DFT results

formula  symmetry  case  theory  result  lab value
Pb$_{6}$S$_{5}$Se  C2/m, No. 12  -  r²SCAN  lattice parameter a 18.52 Å; lattice constant b 4.249 Å; lattice parameter c 8.500 Å; volumetric mass density 7.561 g/cm^3; mean NN distance 2.976 Å; lattice angle β of the conventional cell 103.3 °  -
Ba$_{2}$ZrSnO$_{6}$  P4/mmm, No. 123  -  GGA-PBEsol  lattice parameter a 5.857 Å; lattice parameter c 4.172 Å; volumetric mass density 6.735 g/cm^3; mean NN distance 2.242 Å; shortest bond length from Ba to its first coordination sphere 2.929 Å; longest Ba bond length in the first coordination shell 2.939 Å  -
Ge$_{8}$SSe$_{7}$  Cm, No. 8  ε$_{biax}$ = +1.6% in the (001) plane  rev-vdW-DF2  lattice parameter a 8.928 Å; lattice constant b 7.841 Å; lattice parameter c 10.85 Å; volumetric mass density 5.097 g/cm^3; mean NN distance 2.554 Å; shortest bond length from S to its first coordination sphere 2.446 Å  -
CdCoO$_{2}$  Pmmm, No. 47  -  GGA-PBE  lattice parameter a 3.219 Å; lattice constant b 3.266 Å; lattice parameter c 4.538 Å; volumetric mass density 7.079 g/cm^3; mean NN distance 2.269 Å; shortest bond length from O to its first coordination sphere 2.269 Å  -
L10 TiGa  -  under uniaxial strain of +2.4% in the [001] direction  GGA-PBE  lattice parameter a 2.794 Å; lattice parameter c 4.067 Å; volumetric mass density 6.151 g/cm^3; mean NN distance 2.794 Å; shortest bond length from Ti to its first coordination sphere 2.794 Å; longest Ti bond length in the first coordination shell 2.835 Å  -
TiNbC$_{2}$  P4/mmm, No. 123  -  GGA-PBEsol  lattice parameter a 3.102 Å; lattice parameter c 4.364 Å; volumetric mass density 6.518 g/cm^3; mean NN distance 2.182 Å  -
Mo$_{2}$Se$_{3}$Te  P3m1, No. 156  -  PBE+D3(BJ)  lattice parameter a 3.331 Å; lattice parameter c 12.97 Å; volumetric mass density 7.416 g/cm^3; mean NN distance 2.561 Å  -
Ag2CoGeO4  P-3m1  -  PBE+D3(BJ)  lattice parameter a 2.855 Å; lattice parameter c 14.55 Å; volumetric mass density 6.648 g/cm^3; mean NN distance 2.013 Å; shortest bond length from Co to its first coordination sphere 1.903 Å; longest Co bond length in the first coordination shell 1.903 Å  -
TiMoAl4  Amm2  -2% biaxial strain in the (010) plane  GGA-PBEsol  lattice parameter a 3.873 Å; lattice constant b 3.942 Å; lattice parameter c 11.76 Å; volumetric mass density 4.658 g/cm^3; mean NN distance 2.650 Å; shortest bond length from Al to its first coordination sphere 2.630 Å  -
In2AlAs2Sb  Imm2  -2.4% biaxial strain in the (010) plane  GGA-PBEsol  lattice parameter a 4.196 Å; lattice constant b 4.411 Å; lattice parameter c 17.84 Å; volumetric mass density 5.314 g/cm^3; mean NN distance 2.568 Å; shortest bond length from Sb to its first coordination sphere 2.632 Å  -
Zr$_{2}$N  P4$_{2}$/mnm, No. 136  ε$_{biax}$ = -1.5% in the (001) plane  GGA-PBEsol  lattice parameter a 5.291 Å; lattice parameter c 3.304 Å; volumetric mass density 7.054 g/cm^3; mean NN distance 2.211 Å; shortest bond length from N to its first coordination sphere 2.211 Å; longest N bond length in the first coordination shell 2.252 Å  -
WMoTe4  -  sheet  GGA-PBEsol  lattice parameter a 3.494 Å; lattice constant b 6.053 Å; mean NN distance 2.708 Å; thickness t measured between outermost atomic centres 3.617 Å; shortest bond length from Te to its first coordination sphere 2.707 Å; longest Te bond length in the first coordination shell 2.713 Å  -
Pb$_{3}$Se$_{2}$Te  P-3m1, No. 164  -  GGA-PBEsol  lattice parameter a 4.390 Å; lattice parameter c 10.76 Å; volumetric mass density 8.386 g/cm^3; mean NN distance 3.083 Å; shortest bond length from Se to its first coordination sphere 3.059 Å; longest Se bond length in the first coordination shell 3.064 Å  -
HInO2  Pmn21  -2.4% biaxial strain in the (001) plane  GGA-PBE  lattice parameter a 3.257 Å; lattice constant b 4.531 Å; lattice parameter c 5.479 Å; volumetric mass density 6.072 g/cm^3; mean NN distance 1.432 Å; shortest bond length from H to its first coordination sphere 1.055 Å  HInO2 (Pmn21): a = 3.27, b = 4.56, c = 5.26 Å (diffraction, on the paper's own axes); unstrained HInO2 (Pmn21): density = 6.25 g/cm³ (X-ray density)
GaAlP$_{2}$  P-4m2, No. 115  -  GGA-PBE  lattice parameter a 3.896 Å; lattice parameter c 5.503 Å; volumetric mass density 3.153 g/cm^3; mean NN distance 2.383 Å; shortest bond length from Ga to its first coordination sphere 2.389 Å; longest Ga bond length in the first coordination shell 2.389 Å  -
Sr$_{3}$FeSi$_{5}$O$_{14}$  P1, No. 1  -  PBE+U  lattice parameter a 5.080 Å; lattice constant b 8.212 Å; lattice parameter c 8.224 Å  -
SnGeSe$_{2}$  Pmn2$_{1}$, No. 31  ε$_{biax}$ = -1.5% in the (010) plane  rev-vdW-DF2  lattice parameter a 3.972 Å; lattice constant b 11.36 Å; lattice parameter c 4.386 Å; volumetric mass density 5.861 g/cm^3; mean NN distance 2.692 Å; shortest bond length from Sn to its first coordination sphere 2.796 Å  -
CdZn$_{5}$S$_{6}$  P3m1, No. 156  -  GGA-PBEsol  lattice parameter a 3.829 Å; lattice parameter c 18.93 Å; volumetric mass density 4.363 g/cm^3; mean NN distance 2.330 Å  -
HfTiO$_{4}$  Pmn2$_{1}$, No. 31  under uniaxial strain of +3% in the [010] direction  GGA-PBEsol  lattice parameter a 3.893 Å; lattice constant b 6.394 Å; lattice parameter c 8.956 Å; volumetric mass density 4.325 g/cm^3; mean NN distance 1.887 Å; shortest bond length from Hf to its first coordination sphere 1.956 Å  unstrained HfTiO4 (Pbcn): density = 7.21 g/cm³
LaY$_{5}$Ta$_{2}$O$_{14}$  C2/m, No. 12  -  GGA-PBEsol  lattice parameter a 7.327 Å; lattice constant b 10.53 Å; lattice parameter c 7.494 Å; volumetric mass density 6.716 g/cm^3; mean NN distance 2.087 Å; lattice angle β of the conventional cell 90.04 °  -
Ti2S3Se  P3m1  -  rev-vdW-DF2  lattice parameter a 3.415 Å; lattice parameter c 11.54 Å; volumetric mass density 3.860 g/cm^3; mean NN distance 2.440 Å; shortest bond length from Ti to its first coordination sphere 2.399 Å; longest Ti bond length in the first coordination shell 2.564 Å  -
Rb2CuSbCl6  Fm-3m  -  r²SCAN  lattice parameter a 10.28 Å; volumetric mass density 3.479 g/cm^3; mean NN distance 2.731 Å  -
CoFe  R-3m, No. 166  -  GGA-PBEsol  lattice parameter a 2.497 Å; lattice parameter c 12.14 Å; volumetric mass density 8.725 g/cm^3; mean NN distance 2.484 Å  CoFe (phase not stated): density = 8031 kg/m³
Sc$_{2}$InAlN$_{4}$  C2/m, No. 12  -  GGA-PBE  lattice parameter a 10.34 Å; lattice constant b 3.177 Å; lattice parameter c 5.521 Å; volumetric mass density 5.362 g/cm^3; mean NN distance 2.175 Å; lattice angle β of the conventional cell 100.6 °  -